{"formula": "Mg2Zn2S3Te", "sg": "R3m", "xc": "SevenNet-l3i5 (machine-learned potential)", "remark": "without LO-TO splitting", "highest-frequency Γ mode without LO–TO splitting [cm⁻¹]": 353}
{"formula": "hexagonal sodium beryllium arsenide (NaBeAs)", "sg": "No. 194", "case": "+1% biaxial strain in the (10-10) plane", "xc": "PBEsol", "remark": "without LO-TO splitting", "highest-frequency Γ mode without LO–TO splitting [cm⁻¹]": 580}
{"formula": "orthorhombic niobium antimonide (Nb₅Sb)", "sg": "No. 65", "xc": "PBEsol", "remark": "without LO-TO splitting", "highest-frequency Γ mode without LO–TO splitting [cm⁻¹]": 243}
{"formula": "trigonal hafnium tungsten oxide (Hf₇W₆O₃₀)", "sg": "No. 143", "xc": "PBEsol", "remark": "without LO-TO splitting", "highest-frequency Γ mode without LO–TO splitting [cm⁻¹]": 979}
{"formula": "ZrW2C2", "sg": "Immm", "xc": "PBEsol", "remark": "without LO-TO splitting", "highest-frequency Γ mode without LO–TO splitting [cm⁻¹]": 694}
{"formula": "triclinic BaSbH", "sg": "No. 1", "xc": "PBEsol", "remark": "without LO-TO splitting", "highest-frequency Γ mode without LO–TO splitting [cm⁻¹]": 3416}
{"formula": "CsRbPtC2", "sg": "P3m1", "xc": "MACE-MPA-0 (machine-learned potential)", "remark": "without LO-TO splitting", "highest-frequency Γ mode without LO–TO splitting [cm⁻¹]": 1766}
{"formula": "Ru3Rh4Co", "sg": "Amm2", "xc": "SevenNet-l3i5 (machine-learned potential)", "remark": "without LO-TO splitting", "highest-frequency Γ mode without LO–TO splitting [cm⁻¹]": 225}
{"formula": "monoclinic carbon dioxide", "sg": "No. 14", "xc": "PBEsol", "remark": "without LO-TO splitting", "highest-frequency Γ mode without LO–TO splitting [cm⁻¹]": 1308, "measured": "CO2 (alpha-CO2 (cubic), Pa-3): highest zone-centre phonon = 2344 cm⁻¹ (film, 65 K, infrared transmission spectroscopy)"}
{"formula": "triclinic B₂Al₃InN₆", "sg": "No. 1", "xc": "PET-OMAD-S (machine-learned potential)", "remark": "without LO-TO splitting", "highest-frequency Γ mode without LO–TO splitting [cm⁻¹]": 913}
{"formula": "V2MoCoIr2Si3", "sg": "Amm2", "xc": "MACE-MPA-0 (machine-learned potential)", "remark": "without LO-TO splitting", "highest-frequency Γ mode without LO–TO splitting [cm⁻¹]": 431}
{"formula": "cadmium bromide", "case": "free-standing 2D crystal, +2% uniaxial strain in its plane, at right angles to a shortest lattice vector", "xc": "LDA", "remark": "without LO-TO splitting", "highest-frequency Γ mode without LO–TO splitting [cm⁻¹]": 186}
{"formula": "cubic sodium lithium nickel hydride (Na₂LiNiH₆)", "sg": "No. 225", "xc": "PBEsol", "remark": "without LO-TO splitting", "highest-frequency Γ mode without LO–TO splitting [cm⁻¹]": 1708}
{"formula": "tetragonal Co-Cu-Al compound CoCu₃Al₂", "sg": "No. 99", "xc": "MACE-MPA-0 (machine-learned potential)", "remark": "without LO-TO splitting", "highest-frequency Γ mode without LO–TO splitting [cm⁻¹]": 286}
{"formula": "Ag2PdO2", "sg": "Immm", "case": "+1% biaxial strain in the (010) plane", "xc": "PET-MAD-S 1.6 (machine-learned potential)", "remark": "without LO-TO splitting", "highest-frequency Γ mode without LO–TO splitting [cm⁻¹]": 497}
{"formula": "ZrNiZnSi2", "sg": "I-4m2", "xc": "PBEsol", "remark": "without LO-TO splitting", "highest-frequency Γ mode without LO–TO splitting [cm⁻¹]": 532}